{"formula": "LaZn3", "sg": "Cmcm", "xc": "DFT (PBE)", "bulk modulus B_0 [GPa]": 57}
{"formula": "orthorhombic BaCu2Te2", "sg": "Pnma", "xc": "r2SCAN+rVV10", "bulk modulus B_0 [GPa]": 55}
{"formula": "K2Ti6O13", "sg": "C2/m", "xc": "r2SCAN+rVV10", "bulk modulus B_0 [GPa]": 67}
{"formula": "cubic Ti4Ni9Ga3", "sg": "Pm-3m", "xc": "DFT (PBE)", "bulk modulus B_0 [GPa]": 171}
{"formula": "monoclinic HgB2O4", "sg": "P21/c", "xc": "r2SCAN+rVV10", "bulk modulus B_0 [GPa]": 35}
{"formula": "tetragonal Th2RuC2", "sg": "I4/mmm", "xc": "r2SCAN meta-GGA", "bulk modulus B_0 [GPa]": 137}
{"formula": "cubic RbGeBr3", "sg": "Pm-3m", "xc": "r2SCAN+rVV10", "bulk modulus B_0 [GPa]": 27}
{"formula": "monoclinic Th2VS5", "sg": "C2/c", "xc": "r2SCAN meta-GGA", "bulk modulus B_0 [GPa]": 91}
{"formula": "tetragonal Ce3Cr2N6", "sg": "I4/mmm", "xc": "r2SCAN meta-GGA", "bulk modulus B_0 [GPa]": 176}
{"formula": "otavite (CdCO3)", "sg": "R-3c", "experiment": "bulk modulus = 97 GPa (calcite structure, powder, 300 K, high-pressure energy-dispersive XRD)", "xc": "DFT (PBE)", "bulk modulus B_0 [GPa]": 89}
{"formula": "tetragonal CsTl4I5", "sg": "I4/m", "xc": "r2SCAN+rVV10", "bulk modulus B_0 [GPa]": 16}
{"formula": "tetragonal V5NiGa2", "sg": "P-4m2", "xc": "r2SCAN meta-GGA", "bulk modulus B_0 [GPa]": 187}